* monoclinic GaBe2CuTe4 (Pc): HSE06+D3 average volume per atom 23.6 Å³/atom
* Ba4Lu3HO7I2 (I4mm): HSEsol average volume per atom 20.1 Å³/atom
* Ca8Cu8BiP7 (P-6m2): r²SCAN average volume per atom 19.1 Å³/atom
* monoclinic ordered Ba1.5Sr0.5Ge (P21/m): PBEsol average volume per atom 35.8 Å³/atom
* hexagonal NaC7Bi3 (P6/m): r2SCAN+rVV10 average volume per atom 17.2 Å³/atom
* tetragonal Be2CaGe2 (I4/mmm), without spin polarization: r²SCAN average volume per atom 16.0 Å³/atom [lab value: Be2CaGe2 (P4/nmm): volume = 16.03 Å³/atom (diffraction)]
* Ag15GaRhSn7Se8S16 (P1): r2SCAN+rVV10 average volume per atom 24.7 Å³/atom
* MoRe2B (Cmcm): r²SCAN average volume per atom 12.5 Å³/atom
* rhombohedral GaCu3La5Si4BrF (R3m): r2SCAN+rVV10 average volume per atom 22.3 Å³/atom
* GdNbO4 (C2/c): r²SCAN average volume per atom 12.7 Å³/atom
* trigonal Hg4Zr4C3 (P-3m1): r²SCAN average volume per atom 17.6 Å³/atom
* hexagonal Ba3O4 (P63mc): r²SCAN average volume per atom 23.5 Å³/atom
* orthorhombic LiVO3 (lithium metavanadate) (Pbcn): r2SCAN+U average volume per atom 11.8 Å³/atom
* tetragonal Zr2ScBa3O8F (P4mm): HSE06 average volume per atom 14.7 Å³/atom
* MgV2O4(OH)2 (Pnma): r²SCAN average volume per atom 9.3 Å³/atom
* cristobalite-type phosphorus oxynitride (I212121): r²SCAN average volume per atom 12.4 Å³/atom